Computed values

According to PBE+U, Eu<sub>3</sub>Pd<sub>20</sub>As<sub>6</sub> (Fm-3m, #225) has a lattice constant a of 12.67 Å.

At the MACE-MPA-0 (machine-learned potential) level, InGa<sub>3</sub>AlNAs<sub>4</sub> (Cm, #8) shows an elastic Debye temperature of 294.7 K.

According to PBEsol, Li<sub>4</sub>In<sub>2</sub>GaSb (R-3m, #166) has a volume of 18 Å³ per atom.

At the PBEsol level, Ge<sub>2</sub>ZrSiO<sub>6</sub> (Pmm2, #25) (constrained to the Ge<sub>2</sub>ZrTiO<sub>6</sub> lattice) shows a hole mass (harmonic mean over directions) of 0.690 m_e.

According to HSE06, Mg<sub>2</sub>FeClBr<sub>5</sub> (P3m1, #156) has a net moment of 0.4 μB per atom.

At the PBEsol+D3(BJ) level, rock-salt GeC (Fm-3m) shows an energy of formation of 1.1 eV per atom.

At the PBE level, CsCl-type TiRh (remark: doubtful: the cell is unstable against strain in DFT) shows an elastic constant C11 of 148.7 GPa, an elastic constant C12 of 207.0 GPa and an elastic constant C44 of 60.11 GPa.

According to LDA, ordered ReS0.5Se1.5 (P3m1, No. 156) has a density of states within about 0.2 eV of the Fermi level of 0.698 states/eV per atom.

At the MACE-MPA-0 (machine-learned potential) level, SiC (P63/mmc) shows an energy relative to the P3m1 structure of 895.6 meV/atom.

According to LDA, Pt<sub>4</sub>Au<sub>3</sub> (R3m, #160) (under uniaxial strain of +1% in the [0001] direction) has a density of states within about 0.2 eV of the Fermi level of 0.915 states/eV per atom and a uniaxial stress, positive in tension of 1.820 GPa.

According to r2SCAN, HfTiO4 (Pc) (on the lattice of HfZrO4) has a mean distance to the nearest neighbour of 1.931 Å and a mean distance from the Ti site to its 7 nearest neighbours of 2.165 Å.

At the LDA level, Ta<sub>2</sub>NbP<sub>3</sub> (P3m1, #156) shows a density of states within about 0.4 eV of the Fermi level of 0.625 states/eV per atom.

At the PET-OMat-S (machine-learned potential) level, Cd<sub>4</sub>Zn<sub>4</sub>Te<sub>7</sub>Se (P3m1, #156) shows an elastic constant C44 of 14.86 GPa.

At the LAK level, InWO3 (Pm-3m) (+1.5% uniaxial strain along [001]) (remark: doubtful) shows a density of states within about 0.2 eV of the Fermi level of 0.238 states/eV per atom.

According to r2SCAN+rVV10, B<sub>3</sub>Al<sub>2</sub>Sb<sub>5</sub> (Imm2, #44) (remark: doubtful: it includes the strain energy of another functional's geometry) has an energy of formation of 0.2 eV per atom.

According to MACE-MPA-0+D3(BJ) (machine-learned potential), zirconium silicate (C2, #5) has an energy of formation of -3.0 eV per atom. Experimentally, ZrSiO4 (tetragonal, I41/amd) has a formation enthalpy of -486.4 kcal/mol (298 K).

According to r2SCAN+rVV10, Be<sub>3</sub>MgO<sub>4</sub> (I-42m, #121) has a lowest optical phonon at the zone centre (negative if imaginary) of 352.3 cm⁻¹.

At the r2SCAN level, HgMnF<sub>3</sub> (Cmcm, #63) shows a largest spin moment on one atom of 4.170 μB.

According to r2SCAN, WGeSi (Cm, #8) (under uniaxial strain of +1% in the [010] direction) has a density of states within about 0.2 eV of the Fermi level of 0.108 states/eV per atom, an energy relative to the unstrained cell of 1.782 meV/atom and a uniaxial stress, positive in tension of 4.202 GPa.

At the PBEsol level, PdCrO<sub>2</sub> (C2/m, #12) shows a density of states within about 0.4 eV of the Fermi level of 0.336 states/eV per atom and a largest spin moment on one atom of 2.143 μB. In the lab, PdCrO2 (R-3m) shows an ordered moment of 2.2 μB (for Cr, at 2 K, by neutron diffraction, on a single crystal).

At the revTPSS level, V<sub>2</sub>CSi (R-3m, #166) (constrained to the Ta<sub>2</sub>CSi lattice) shows a density of states within about 0.2 eV of the Fermi level of 1.098 states/eV per atom and a mean Fermi velocity of 2.765 10⁵ m/s.

At the PBEsol level, Na<sub>6</sub>SiTe (Pmmm, #47) shows a density of states within about 0.2 eV of the Fermi level of 0.263 states/eV per atom.

At the vdW-DF-cx level, BZrN<sub>2</sub>Cl (I-4m2, #119) shows an energy of formation of -1.4 eV per atom.

At the LAK level, BaAg2GeS4 (I-42m) (+2% biaxial strain in the (001) plane) shows a volume of 25 Å³ per atom. As measured, unstrained BaAg2GeS4 (I-42m) has a volume of 23.36 Å³/atom (diffraction).